## antifluorite dimagnesium stannide (Fm3̄m, #225), at a pressure of 2 GPa
PBEsol results
remark: without LO-TO splitting
highest zone-center phonon frequency: 245 cm⁻¹
measured: Mg2Sn (antifluorite, Fm-3m) at ambient pressure: highest zone-centre phonon 221 cm⁻¹ (ceramic, 300 K, Raman spectroscopy)

## NbMoC (P4/nmm, #129)
r2SCAN results
density of states within about 0.2 eV of the Fermi level: 0.499 states/eV per atom

## alpha-tin(II) oxide (P4/nmm, #129), -0.8% (100) biaxial strain
LDA results
lowest optical phonon at the zone centre (negative if imaginary): 113.9 cm⁻¹

## InGaO₃ (R3c, #161), (0001)-plane biaxial strain: +3%, cell clamped out of plane
AM05 results
remark: doubtful
hole mass (harmonic mean over directions): 1.677 m_e

## NiPt (R3̄m, #166), in the ferromagnetic phase
PBE results
volume: 13.6 Å³ per atom

## TaNbW2Se8 (Pm)
WC results
remark: doubtful: it includes the strain energy of another functional's geometry
formation energy: -0.38 eV per atom

## alpha-scandium, +2.25% (101̄0) biaxial strain
PBEsol results
volume: 24.4 Å³ per atom
measured: unstrained Sc (P63/mmc): volume 24.97 Å³/atom (diffraction)

## rhombohedral Ba₂BiTaO₆, -2% (0001) biaxial strain
r2SCAN results
hole mass (harmonic mean over directions): 0.396 m_e